| compound | space group | case | functional | volume [Å3/atom] | measured |
|---|---|---|---|---|---|
| LaRu3Si2 | P6/mmm | +1.5% biaxial strain in the (0001) plane | DFT-PBEsol | 16.4 | unstrained LaRu3Si2 (P63/m): volume 16.55 Å³/atom (diffraction) |
| ordered Hf₀.₅Ti₀.₅O₂ | Pmmm | under biaxial strain of -1% in the (001) plane | PET-MAD-S 1.6 (machine-learned potential) | 11.3 | - |
| ordered Sn₀.₂₅Ge₀.₇₅Se | Pm | uniaxial strain ε = -1.5% along [010] | DFT (LDA) | 22.3 | - |
| La-Fe compound LaFe₅ | P6/mmm | - | vdW-DF-C09 | 14.3 | - |
| HgPbSSe | Pmm2 | - | PET-OMAD-S (machine-learned potential) | 26.1 | - |
| tantalum manganese germanide (TaMnGe₄) | C2/m | uniaxial strain ε = -1.2% along [010] | DFT-PBEsol | 14.7 | - |
| copper indium oxide (CuInO₃) | R3m | uniaxial strain ε = -1.6% along [0001] | DFT-PBEsol | 11.3 | - |
| CsSrBr3 | P1 | at 4 GPa | DFT-PBE | 37.2 | - |
| CaFCl | F-43m | - | DFT-PBE | 20.2 | CaFCl (P4/nmm): volume 17.23 Å³/atom (diffraction) |
| Pt-Al compound PtAl₄ | Ccce | - | MACE-MPA-0 (machine-learned potential) | 18.0 | - |
| MnBaPAs | I4/mmm | external pressure of 2 GPa | MACE-MPA-0 (machine-learned potential) | 21.3 | - |
| MoSeTe | P6̄m2 | under biaxial strain of +2% in the (0001) plane | PET-OMat-S+D3(BJ) (machine-learned potential) | 22.5 | - |
| Ru-Ni compound Ru₅Ni | P3̄m1 | - | DFT (r2SCAN) | 13.1 | - |
| ordered InP₀.₅As₀.₅ | Pmn2₁ | - | SCAN | 26.8 | - |
| ordered ZnS₀.₅Se₀.₅ | P4̄m2 | - | PET-OMat-S+D3(BJ) (machine-learned potential) | 21.0 | - |
| Mo-Co-Al compound MoCo₂Al | Fm3̄m | uniaxial strain ε = +3% along [001] | SevenNet-l3i5 (machine-learned potential) | 12.7 | - |